Computed values

| compound | space group | case | functional | remark | result | experiment |
|---|---|---|---|---|---|---|
| C6H21GaN3P | Cc, No. 9 | - | r²SCAN+D3(BJ) | - | conduction-band effective mass 1.00 mₑ | - |
| In6O | R-3m, No. 166 | - | GGA-PBEsol | without LO-TO splitting | maximum zone-center phonon frequency (no LO-TO splitting) 490 cm⁻¹ | - |
| AgCaLa | I4mm, No. 107 | - | GGA-PBEsol | - | lowest Γ-point phonon frequency excluding acoustic modes (imaginary reported as negative) 87.63 cm⁻¹ | - |
| CuNiYZn | R3m, No. 160 | uniaxial ε_[11-20] = +2%, ε_⊥ = 0 | GGA-PBEsol | - | N(E) within ~0.2 eV of E_F 0.565 states/eV per atom; Fermi velocity averaged over the Fermi surface 5.115 10⁵ m/s; E_strain 3.433 meV per atom; uniaxial stress (tension positive) 3.348 GPa | - |
| C15 LaNi2 | Fd-3m | - | LDA (VWN) | - | N(E) within ~0.2 eV of E_F 0.593 states/eV per atom | - |
| Y3HfO | Pm-3m | - | SevenNet-l3i5 (machine-learned potential) | - | formation energy from the elements -1.1 eV per atom | - |
| La2CrAlO6 | P4/mmm | - | GGA-PBEsol | not the ground state | highest spin moment of any atom 2.322 μ_B | - |
| Nb5V3 | P4/mmm, No. 123 | at the lattice parameters of V3Mo5 | r²SCAN | - | N(E) within ~0.2 eV of E_F 1.424 states/eV per atom | - |
| In2Si5 | R-3m, No. 166 | - | r²SCAN | doubtful | N(E) within ~0.2 eV of E_F 0.362 states/eV per atom | - |
| Ti3NbCu2 | P4/mmm | - | OFR2 | - | N(E) within ~0.2 eV of E_F 1.474 states/eV per atom | - |
| Br4CN2S3 | Pna2_1, No. 33 | pressure: 1 GPa | r²SCAN+D3(BJ) | - | cell volume per atom 22 A^3/atom | - |
| AgBa2O6Sb | I4/m, No. 87 | uniaxial strain ∥ [001]: -1.2% | SevenNet-0+D3(BJ) (machine-learned potential) | - | cell volume per atom 15 A^3/atom | - |
| Zr8Rh | I4/mmm | on the lattice of Nb8Rh | HSE | - | N(E) within ~0.2 eV of E_F 0.959 states/eV per atom | - |
| AuBiSn2 | R-3m, No. 166 | - | TM | doubtful: it relaxed to a cell whose proportions differ from the given one's by over 8% | formation energy from the elements 0.0 eV per atom | - |
| Cd4PbPd6Sn | C2/m, No. 12 | - | r²SCAN | - | average Cd-site bond length (14 nearest neighbors) 3.023 Å | - |
| BiFNiPb | P4/nmm, No. 129 | uniaxial strain ∥ [001]: +0.75% | HSE | - | calculated VBM–CBM gap 0.0 eV | - |
| Ag3InPd3Sb | Imm2, No. 44 | (010)-plane biaxial strain: +1.2% | HSE | - | N(E) within ~0.2 eV of E_F 0.290 states/eV per atom; E_strain 2.398 meV per atom; mean biaxial stress (tension positive) 1.823 GPa | - |
| HfMg2O4 | C2/m, No. 12 | - | TPSS | - | formation energy from the elements -3.1 eV per atom | - |
| NbO4W | I4_1md, No. 109 | at the lattice parameters of WVO4 | PBEsol+DMFT | - | largest paramagnetic-state d-shell local moment at long times 0.028 μ_B; largest instantaneous d-shell magnetic moment 1.435 μ_B; mass enhancement factor 1.039 | - |
| H12N3OPSi6 | R3m, No. 160 | - | MS1 | doubtful: it includes the strain energy of another functional's geometry | formation energy from the elements -0.3 eV per atom | - |
| HfS4Se4Sn3 | Pm, No. 6 | - | r²SCAN+rVV10 | - | average Hf-site bond length (6 nearest neighbors) 2.622 Å | - |
| O8Sr3Ta2 | R-3m, No. 166 | uniaxial strain ∥ [1-100]: +2% | r²SCAN | doubtful: the cells may differ in a second way, such as a distortion that only some of them made, so their differences needn't come from the stated change | calculated VBM–CBM gap 4.8 eV | - |
| CdCu2GeTe4 | I-42m, No. 121 | - | HSE | - | calculated VBM–CBM gap 0.7 eV | - |
| RuTi15 | Pm-3m, No. 221 | - | PET-OMat-S (machine-learned potential) | - | formation energy from the elements 0.0 eV per atom | - |
| H2KO3PS | Cm, No. 8 | (001)-plane biaxial strain: +2% | LAK | - | cell volume per atom 14 A^3/atom | unstrained H2KO3PS (Cm): volume = 14.40 Å³/atom (293 K, diffraction) |
| C10H14N4NiO10 | P-1, No. 2 | pressure: 6 GPa | HSEsol | - | magnetization M 0.1 Bohr magnetons per atom | - |
| RbLiMoO4 | P31c | +1% biaxial strain in the (0001) plane | GGA-PBEsol | doubtful | directionally averaged hole effective mass (harmonic mean) 3.723 mₑ | - |
| IrPdPt2Si4 | Pm, No. 6 | - | WC | doubtful: it includes the strain energy of another functional's geometry | formation energy from the elements -0.7 eV per atom | - |
| nitrogen (N) | C2/m, No. 12 | - | GLLB-SC | - | calculated VBM–CBM gap 11.4 eV | N2 (Pa-3): optical gap = 8.5 eV (film, 6 K, VUV absorption) |
| germanium carbide (GeC) | R3m, No. 160 | - | HSE | - | calculated smallest valence-to-conduction band gap at the same k-point 4.300 eV | - |
| orthorhombic CuO2Sr | - | uniaxial ε_[010] = +2%, ε_⊥ = 0 | HISS | - | highest spin moment of any atom 0.769 μ_B; E_strain 2.857 meV per atom; uniaxial stress (tension positive) 3.255 GPa | - |
| NbO4Ti | I-4m2, No. 119 | at the lattice parameters of TiVO4 | r²SCAN | - | N(E) within ~0.2 eV of E_F 0.644 states/eV per atom | - |